Calculations on wurtzite-stannite Cu2S4SiZn with r2SCAN yield a mean atomic volume of 18 A^3/atom. Experimentally, it has a volume of 18.26 Å³/atom (296 K, diffraction).

With r2SCAN, we obtain for Cu2SiTe3 (Cc, #9) a mean atomic volume of 26 A^3/atom.

With r2SCAN, we obtain for Ca2AuCd5 (Amm2) (no spin) a mean atomic volume of 24 A^3/atom.

With r2SCAN, we obtain for Ga5P3Te3 (Pmm2) a mean atomic volume of 25 A^3/atom.